Simulation summary

formula & symmetry & case & method & remark & result & experimental value \\
\hline
SnHfSr$_{2}$O$_{6}$ & I4/m, no. 87 & - & PBE & - & ΔE$_{f}$ -2.8 eV atom⁻¹ & - \\
ScCuF$_{2}$I$_{2}$ & P4mm, no. 99 & - & PBE+D3(BJ) & doubtful: the gap is so narrow that the bands may be crossed or inverted & calculated minimum direct band gap 0.872 eV & - \\
WMoSe4 & - & sheet & PBEsol & - & electron affinity (EA) 3.7 eV & - \\
Ni$_{3}$PdGe$_{2}$Si$_{2}$ & Pm, no. 6 & +3% [001] uniaxial strain & PBE & - & N(E) within ~0.2 eV of E$_{F}$ 0.322 states/eV per atom & - \\
ZnMg$_{5}$O$_{6}$ & Cmmm, no. 65 & under biaxial strain of +1% in the (001) plane & PBEsol & - & lowest zone-centre optic mode frequency (negative when imaginary) 163.3 1/cm; average high-frequency dielectric constant 3.526; static refractive index n(0) averaged over directions 1.878 & - \\
In3AlO6 & Cm & - & PBEsol & - & calculated minimum direct band gap 1.250 eV & - \\
zirconium silicate (ZrSiO$_{4}$) & F$\bar{4}$3m, no. 216 & - & PBE & - & maximum phonon frequency at Γ (simulation cell) 1094 1/cm & - \\
stannite-type HgCu$_{2}$GeS$_{4}$ & - & under biaxial strain of +2.25% in the (001) plane & PBEsol & - & lowest zone-centre optic mode frequency (negative when imaginary) 43.46 1/cm & - \\
GeSi$_{5}$ & P3m1, no. 156 & under biaxial strain of -2% in the (0001) plane & HSE06@PBE & - & calculated energy band gap 0.9 eV & - \\
Ba$_{2}$SbI & P4/mmm, no. 123 & under biaxial strain of +2.4% in the (001) plane & PET-OMAD-S (machine-learned potential) & - & lowest zone-centre optic mode frequency (negative when imaginary) 29.66 1/cm & - \\
cadmium metaarsenate (CdAs$_{2}$O$_{6}$) & P$\bar{3}$1m, no. 162 & - & PBEsol & - & lowest zone-centre optic mode frequency (negative when imaginary) 133.5 1/cm; average high-frequency dielectric constant 4.181; static refractive index n(0) averaged over directions 2.045; birefringence (n$_{e}$ − n$_{o}$) -0.161 & - \\
ZnCd$_{2}$Te$_{3}$ & Cmc2$_{1}$, no. 36 & under biaxial strain of +2% in the (010) plane & PBE0@PBE & - & calculated energy band gap 2.1 eV & - \\
LaCuOSe & P4/nmm & +2% biaxial strain in the (110) plane & PBE & doubtful & half-trace of the in-plane stress tensor (compression negative) 2.263 GPa & - \\
PdMnRbF$_{5}$ & Imma, no. 74 & - & r2SCAN & - & largest atomic spin magnetic moment 4.560 μ_B & - \\
CsCl-type nickel monoaluminide & - & +2% [111] uniaxial strain & EAM (force field) & - & atomic volume 11 Å³ per atom & unstrained NiAl (Pm-3m): volume = 11.96 Å³/atom (diffraction) \\
Cu$_{3}$PBi & P$\bar{6}$m2, no. 187 & - & PBEsol & - & atomic volume 19 Å³ per atom & - \\
AlGa$_{2}$ScN$_{4}$ & Pm, no. 6 & - & GW (G0W0@PBE) & - & calculated minimum direct band gap 3.735 eV & - \\
Pb2SbNbO6 & P4/mmm & - & PBEsol & - & theoretical density 8.604 g/cm3; nearest-neighbor distance averaged over all atoms 2.199 angstrom; length of lattice vector a 4.113 angstrom; c-axis lattice parameter 8.272 angstrom; average distance from the Sb site to its 6 nearest neighbors 2.095 angstrom & - \\
monoclinic ZrO2 & P21/c & +2% uniaxial strain along [001], other dimensions held & PBEsol & - & uniaxial stress (+ tensile, − compressive) 5.304 GPa & - \\
Ga5P2As2Sb & Imm2 & - & SCAN & - & atomic volume 23 Å³ per atom & - \\
copper cobalt tin sulfide (Cu$_{2}$CoSnS$_{4}$) & Fmm2, no. 42 & +3% [001] uniaxial strain & PBE & - & largest atomic spin magnetic moment 2.091 μ_B; strain energy E$_{s}$ 2.819 meV/atom; uniaxial stress (+ tensile, − compressive) 1.531 GPa & - \\
InCo$_{4}$Fe$_{2}$Si & R$\bar{3}$m, no. 166 & +3% biaxial (0001) strain at constant perpendicular cell length & PBE & - & largest atomic spin magnetic moment 2.907 μ_B; strain energy E$_{s}$ 24.83 meV/atom; half-trace of the in-plane stress tensor (compression negative) 10.74 GPa & - \\
CuSbF$_{2}$Cl$_{2}$ & Pmn2$_{1}$, no. 31 & - & PBEsol0 & - & calculated minimum direct band gap 2.997 eV & - \\
L10 NiFe & P4/mmm & +1% biaxial strain in the (001) plane & PBE & - & total magnetic moment per atom 1.6 μ_B/atom & unstrained Fe0.5Ni0.5 (alloy, Fm-3m): saturation moment per atom = 1.65 μB (magnetisation) \\